BaTaCN (P4/nmm, No. 129) by HSE06 hybrid DFT → atomic volume 17 Å^3/atom
Li2SrCaH6 (P4/mmm) by r²SCAN+rVV10 → D<sub>calc</sub> 2.43 g/cm^3, formation energy ΔE<sub>cp</sub> relative to the most competing phases 20 meV/atom, energy of cohesion 2.74 eV/atom
Sr2Mn2O5 (Fmm2) by r²SCAN+U → atomic volume 13 Å^3/atom; vs measured: Sr2Mn2O5 (Pbam): volume 12.58 Å³/atom (diffraction)
KFeO2 (P41212) by r²SCAN+U → maximum on-site magnetic moment 3.68 μB, magnetisation μ<sub>0M</sub> 0.00 T, energy of the lowest non-ferromagnetic order relative to the ferromagnetic state -319 meV per magnetic atom; vs measured: KFeO2 (Pbca): ordered moment 3.91 μB (for Fe, neutron powder diffraction)
FrRbHfF<sub>6</sub> (Cm, No. 8) by DD-r²SCANH with spin-orbit coupling → calculated VBM–CBM gap 11.7 eV
AgRhF<sub>4</sub> (Cmmm, No. 65) by HSE06 hybrid DFT → calculated smallest direct gap 2.77 eV
RbHgScF<sub>6</sub> (Pmmm, No. 47) by r²SCAN+rVV10 → total magnetic moment per atom 0.0 Bohr magnetons per atom
ThTi2H6 (R3) by DFT (PBEsol) → total magnetic moment per atom 0.0 Bohr magnetons per atom
SrSi<sub>7</sub>P<sub>10</sub> (P1, No. 1) by r2SCAN meta-GGA → D<sub>calc</sub> 2.69 g/cm^3, formation energy ΔE<sub>cp</sub> relative to the most competing phases -5 meV/atom, energy of cohesion 4.13 eV/atom
NaCuZnTe2 (I-4m2) by r2SCAN meta-GGA → enthalpy of formation -0.5 eV/atom
Hf<sub>2</sub>SnN MAX phase by r2SCAN meta-GGA → enthalpy of formation -1.1 eV/atom
LiI (R-3) by HSE06 hybrid DFT → atomic volume 44 Å^3/atom; vs measured: LiI (Fm-3m): volume 27.00 Å³/atom (diffraction)
MgGaSe<sub>2</sub>Br (P3m1, No. 156) by G0W0 with the Wannier-Mott model (from r²SCAN) (remark: with the Wannier-Mott model standing in for that equation) → calculated optical bandgap at the G0W0/BSE level 2.58 eV
TlI<sub>2</sub> (P-3m1, No. 164) by r²SCAN+rVV10 → D<sub>calc</sub> 6.56 g/cm^3, formation energy ΔE<sub>cp</sub> relative to the most competing phases 116 meV/atom, energy of cohesion 2.13 eV/atom, D(E<sub>F</sub>) 0.83 per eV per atom
full-Heusler Rh<sub>2</sub>MnSn by r2SCAN meta-GGA → atomic volume 15 Å^3/atom; vs measured: volume 15.27 Å³/atom (diffraction)
CuNi<sub>3</sub>O<sub>4</sub> (I4/mmm, No. 139) by r2SCAN meta-GGA → maximum on-site magnetic moment 1.57 μB, magnetisation μ<sub>0M</sub> 0.00 T, magnitude of the spin polarization at the Fermi level 0.0 %
CaPo (calcium polonide) (Fm-3m, No. 225) by HSEsol → calculated smallest direct gap 2.44 eV, D<sub>calc</sub> 6.09 g/cm^3, formation energy ΔE<sub>cp</sub> relative to the most competing phases -441 meV/atom; vs measured: density 6.04 g/cm³ (halite type)
BiReO<sub>4</sub> (Cmcm, No. 63) by DFT (PBE) → shear elastic modulus 63.7 GPa, Young modulus 165 GPa
Li<sub>3</sub>Mn(CN<sub>2</sub>)N (P4/nmm, No. 129) by r²SCAN+rVV10 → D<sub>calc</sub> 2.50 g/cm^3, formation energy ΔE<sub>cp</sub> relative to the most competing phases 23 meV/atom, energy of cohesion 4.50 eV/atom
RaSnSe<sub>2</sub> (Pm, No. 6), no spin by vdW-DF-cx → enthalpy of formation -1.2 eV/atom
CaZn(CO<sub>3</sub>)<sub>2</sub> (R-3, No. 148) by DFT (PBE) → D<sub>calc</sub> 3.36 g/cm^3, formation energy ΔE<sub>cp</sub> relative to the most competing phases 1 meV/atom, energy of cohesion 5.59 eV/atom; vs measured: density 3.45 g/cm³ (minrecordite)
CsAuBr4 (#14) by HSE06 hybrid DFT → calculated smallest direct gap 2.51 eV
RbBe2AlF8 (P-3) by r2SCAN meta-GGA → atomic volume 13 Å^3/atom
Pd<sub>4</sub>CuHg<sub>2</sub>Sn (P4/mmm, No. 123) by r2SCAN meta-GGA → bulk modulus B 137 GPa